Task: estimate the r²SCAN+rVV10 result for Cu₃NbSe₄ (I4̄2m, No. 121).
Answer: computed band gap 0.31 eV
In the lab, Cu3NbSe4 (P-43m) shows a band gap of 2.14 eV (powder, optical absorption).

Task: estimate the BSE on r²SCAN result for Be(CN)₂ (P4₂nm, No. 102).
Answer: linear dichroism at the Be 1s absorption edge 2.6 Mb and energy of the first Be K-edge peak below the conduction band minimum (BSE) 2.8 eV

Task: estimate the GGA-PBEsol result for K4SrHg4C24 (P6/mmm).
Answer: net magnetic moment μ 0.00 μB per atom

Task: estimate the r²SCAN result for Mg3IrH4 (C2/m).
Answer: V/N 12.3 Å³/atom

Q: What does the Bethe-Salpeter equation (on r²SCAN's bands, from G0W0's gap) give for KNO₃ (R3m, No. 160) (gap: G0W0)?
A: The computed optical gap (first bright exciton, based on the G₀W₀ band gap) is 6.68 eV.

Q: What does the Bethe-Salpeter equation (on r²SCAN's bands) give for Li2B2O5 (C2) (gap: G0W0)?
A: The E_b^BSE (lowest singlet exciton) is 3.567 eV, the energy of the first bright exciton relative to the lowest singlet exciton is 1095 meV, the energy difference ΔE between the first non-dark singlet state and the lowest singlet state is 1095 meV, the total oscillator strength of the lowest bright exciton is 0.10 per nm³, the f_osc (first bright exciton, optimal polarization) is 0.3 per nm³ and the singlet–triplet exchange splitting of the lowest exciton is 1244.5 meV.

Task: estimate the r²SCAN result for Nb₂RuB₂ (P4/mbm, No. 127).
Answer: D_calc 8.64 g/cm³, energy above the lowest-energy combination of other phases 44 meV atom⁻¹, E_coh 6.99 eV atom⁻¹ and total density of states (TDOS) at E_F 0.48 per eV per atom

Q: What does r²SCAN give for Li₂BaPt₂ (P4/mmm, No. 123)?
A: The net magnetic moment μ is 0.00 μB per atom.

Task: estimate the DD-r²SCANH with spin-orbit coupling result for Cs₂CaCl₄ (I4/mmm, No. 139).
Answer: computed band gap 8.61 eV

Task: estimate the r²SCAN result for W₂ReOs₄BeB₂ (Cmc2₁, No. 36).
Answer: formation enthalpy -0.06 eV atom⁻¹

Task: estimate the GGA-PBEsol result for K₂TlSbS₃ (P2₁3, No. 198).
Answer: computed minimum direct band gap 2.18 eV

Q: What does r²SCAN give for LiPd6ZnIn4 (P-3m1)?
A: The V/N is 16.4 Å³/atom.

Task: estimate the r²SCAN result for gamma-MoC (P-6m2).
Answer: D_calc 8.67 g/cm³, E_coh 6.78 eV atom⁻¹ and total density of states (TDOS) at E_F 0.192 per eV per atom
Experiment gives it a density of 8.65 g/cm³ (γ, hexagonal).

Q: What does r²SCAN give for Pb2Nd2O7 (Fd-3m)?
A: The formation enthalpy is -2.29 eV atom⁻¹.

Task: estimate the HSE result for Al2O2(O2) (C2/m).
Answer: total (electronic + ionic) dielectric constant 7.0

Q: What does HSE give for Ca₃MgSi₂ (Pmn2₁, No. 31)?
A: The computed minimum direct band gap is 0.61 eV.

Task: estimate the r²SCAN+rVV10 result for K₂AgBiCl₆ (R3, No. 146).
Answer: frequency of the lowest Γ-point optical mode 41 1/cm and frequency of the highest optical mode at the Γ point (LO–TO splitting included) 272 1/cm

Q: What does r²SCAN give for Li₃Cu₂Be (Pmm2, No. 25)?
A: The computed band gap is 0.00 eV.

Task: estimate the linear response in PBEsol result for Mo₂CuBe₃ (R3̄m, No. 166).
Answer: λ_ep 0.40

Q: What does r²SCAN+rVV10 give for LiAlCl₄ (P4̄2c, No. 112)?
A: The D_calc is 1.96 g/cm³, the energy above the lowest-energy combination of other phases is -6 meV atom⁻¹ and the E_coh is 3.72 eV atom⁻¹.

Task: estimate the r²SCAN+D4 result for BiAlTe₃ (P6₃mc, No. 186).
Answer: energy gain from the polar distortion 129.3 meV atom⁻¹

Q: What does r²SCAN+rVV10 give for Cs₂Hg₃PbBi₄ (P4mm, No. 99)?
A: The computed band gap is 0.00 eV.

Task: estimate the r²SCAN+rVV10 with independent particles and HSE06's gap, where absorption reaches 1 per μm result for Rb₂ZnO₂ (I4/mmm, No. 139) (gap: HSE06, wavelength: 291, thickness: 500) (remark: 0.92 eV above the gap).
Answer: photon energy at which the absorption coefficient reaches 1 μm⁻¹ 4.36 eV

Q: What does r²SCAN, Reuss's bound at 300 K give for TmNi4In (F-43m)?
A: The r2SCAN Reuss-averaged bulk modulus at room temperature is 146.6 GPa.

Task: estimate the r²SCAN result for AcHO (P4/nmm, No. 129).
Answer: computed band gap 2.96 eV

Q: What does r²SCAN give for La₂SnSbTe₂ (P4̄m2, No. 115)?
A: The D_calc is 6.76 g/cm³, the energy above the lowest-energy combination of other phases is 44 meV atom⁻¹, the E_coh is 4.41 eV atom⁻¹ and the total density of states (TDOS) at E_F is 0.49 per eV per atom.

Q: What does HSE give for In3O3(BO3) (R3)?
A: The computed minimum direct band gap is 2.53 eV.

Task: estimate the r²SCAN result for Sr₂MoO₅ (P4mm, No. 99).
Answer: computed band gap 3.08 eV

Q: What does evGW0 from r²SCAN give for NbO(AsO4) (P4/n)?
A: The minimum direct band gap (evGW0) is 6.02 eV.

Task: estimate the perturbation theory for the Raman spectrum (r²SCAN, on vdW-DF3-opt2's modes) result for ZrP₂O₆ (R3̄, No. 148).
Answer: Raman efficiency of the most intense line between 700 and 1400 cm⁻¹ 296.4 10⁻⁹ per cm and steradian, Raman peak area ratio A(strongest, 700–1400 cm⁻¹)/A(total above 50 cm⁻¹) for non-LO modes 64 % and differential Raman cross-section per unit volume summed over all non-LO lines between 700 and 1400 cm⁻¹ 311.7 10⁻⁹ per cm and steradian

Q: What does r²SCAN give for NaAsP2S6 (R3)?
A: The net magnetic moment μ is 0.00 μB per atom.

Q: What does r²SCAN give for Fe₂VSi (Fm3̄m, No. 225)?
A: The D_calc is 7.10 g/cm³, the energy above the lowest-energy combination of other phases is -21 meV atom⁻¹, the E_coh is 5.03 eV atom⁻¹ and the total density of states (TDOS) at E_F is 0.36 per eV per atom.